Simulation summary

| formula | symmetry | system | method | theoretical VBM–CBM gap [eV] | observed |
|---|---|---|---|---|---|
| K2Ca2AsBi | P4mm, no. 99 | - | LDA | 1.27 | - |
| ordered GeS0.5Se1.5 | C2, no. 5 | +1% biaxial strain in the (100) plane | r²SCAN | 2.08 | - |
| BaSrHf2O6 | P4/mmm, no. 123 | +1.5% biaxial strain in the (110) plane | HSE06@PBE | 5.27 | - |
| zircon LuVO4 | - | - | PBEsol | 2.88 | optical gap 3.76 eV (at an unstated temperature, by optical absorption, on a single crystal) |
| Mg3HgSTe3 | P3m1, no. 156 | - | HSE03 | 1.19 | - |
| LaAlO3 | P3m1, no. 156 | on the lattice of GdAlO3 | r2SCAN+rVV10 | 3.45 | unstrained LaAlO3 (perovskite, R-3c): band gap 5.6 eV |
| BAlN2 | P3m1, no. 156 | - | GLLB-SC | 6.83 | - |
| ZnInAlO4 | Imma, no. 74 | -1.5% uniaxial strain along [010] | PBEsol | 2.20 | - |